Computed values

## MnPb2O4 in P-421c
r2SCAN meta-GGA results
heat of formation: -1.61 eV atom⁻¹

## tetragonal bismuth oxychloride
RPBE results
remark: it relaxed far from the starting structure
heat of formation: -1.14 eV atom⁻¹
lab value: formation enthalpy = -366.9 kJ/mol, or -1.268 eV/atom (298.15 K)

## TbRbSe2 in R-3m
DFT (PBE) results
heat of formation: -1.75 eV atom⁻¹

## scheelite-type lithium gadolinium fluoride
PBE0 results
heat of formation: -3.89 eV atom⁻¹

## AlB2-type titanium diboride in P6/mmm
MACE-MPA-0 (a learned potential that was trained on PBE), at its own relaxed structure and not DFT's results
heat of formation: -1.06 eV atom⁻¹
lab value: formation enthalpy = -324.1 kJ/mol (hexagonal)

## antimony trifluoride in Ama2
SCAN results
heat of formation: -2.43 eV atom⁻¹
lab value: formation enthalpy = -217.2 kcal/mol, or -2.355 eV/atom (298 K)

## beryllium telluride in F-43m
PBE0 results
heat of formation: -0.51 eV atom⁻¹

## scheelite-type barium molybdate in I41/a
B3LYP results
heat of formation: -2.79 eV atom⁻¹
lab value: formation enthalpy = -1507.5 kJ/mol (298 K)

## ZnYCsSe3 in Cmcm
vdW-DF2 results
heat of formation: -1.50 eV atom⁻¹

## rhombohedral cesium germanium chloride in R3m
BEEF-vdW results
heat of formation: -1.53 eV atom⁻¹

## Nb2Cs3AsSe11 in Cc
r2SCAN+D3 results
heat of formation: -0.89 eV atom⁻¹

## ThSi2-type BaGe2 in I41/amd
AM05 results
heat of formation: -0.53 eV atom⁻¹

## cesium tin(IV) iodide double perovskite
PBE0 results
heat of formation: -1.04 eV atom⁻¹

## α-lithium iridate
RPBE results
heat of formation: -1.26 eV atom⁻¹

## rhenium tetraboride in P63/mmc
r2SCAN0 results
heat of formation: -0.23 eV atom⁻¹

## thorium monosilicide in Pnma
MACE-MPA-0 (a learned potential that was trained on PBE), at its own relaxed structure and not DFT's results
heat of formation: -0.71 eV atom⁻¹
lab value: formation enthalpy = -126 kJ/mol (298 K)

## CsSbS2 in P21/c
r2SCAN+rVV10 results
heat of formation: -0.89 eV atom⁻¹

## rock-salt europium sulfide in Fm-3m
vdW-DF2 results
heat of formation: -2.33 eV atom⁻¹
lab value: formation enthalpy = -106.7 kcal/mol (298 K)

## Ta2K3AsSe11 in Cc
r2SCANh results
heat of formation: -0.88 eV atom⁻¹

## AgYbGe in P-62m
vdW-DF3-opt2 results
heat of formation: -0.53 eV atom⁻¹

## orthorhombic dicalcium germanide
LAK results
heat of formation: -0.60 eV atom⁻¹

## In4P6S18 in P21/c
r2SCAN meta-GGA results
heat of formation: -0.48 eV atom⁻¹

## chalcopyrite silver gallium selenide
r2SCAN0 results
heat of formation: -0.65 eV atom⁻¹
lab value: formation enthalpy = -239.4 kJ/mol, or -0.6203 eV/atom (298 K, EMF)

## alpha-CsCl in Pm-3m
r2SCAN0 results
heat of formation: -2.27 eV atom⁻¹
lab value: formation enthalpy = -443.1 kJ/mol (298.15 K, evaluated thermochemical data)